DFT results

r2SCAN+rVV10 run on tetragonal SrZnSe2 (P-4m2) finished: calculated E_gap = 1.5 eV
HSE06 hybrid DFT run on monoclinic CaFe2I8 (C2/m) finished: calculated E_gap = 2.4 eV
HSE06 hybrid DFT run on trigonal Ba2MgH6 (P-3m1) finished: calculated E_gap = 3.9 eV
r2SCANh run on rhombohedral In31AlO48 (R3) finished: calculated E_gap = 2.7 eV
r2SCAN+rVV10 run on rhombohedral ScIn2Te4 (R-3m) finished: calculated E_gap = 0.0 eV
HSE06 hybrid DFT run on orthorhombic Zr2TiO6 (Pbcn) finished: calculated E_gap = 5.1 eV
HSE06 hybrid DFT run on ilmenite-type MgGeO3 finished: calculated E_gap = 5.9 eV [measured: MgGeO3 (Pbca): optical gap 5.68 eV (polycrystal, 295 K, diffuse reflectance)]
r2SCAN meta-GGA run on monoclinic Pb16Zn4Ti3GeNb8O48 (Cm) finished: calculated E_gap = 1.9 eV
r2SCAN meta-GGA run on rhombohedral Ta2Nb2C3 (R-3m) finished: calculated E_gap = 0.0 eV
DD-r2SCANH with spin-orbit coupling run on stephanite (Ag5SbS4) finished: calculated E_gap = 1.6 eV [measured: band gap 1.6 eV (stephanite)]
HSE06 hybrid DFT run on monoclinic Pb5MgTi2Nb2O15 (Cm) finished: calculated E_gap = 3.4 eV
HSE06 hybrid DFT run on orthorhombic TaSbO4 (Pnna) finished: calculated E_gap = 4.2 eV [measured: TaSbO4 (phase not stated): band gap 3.7 eV (powder)]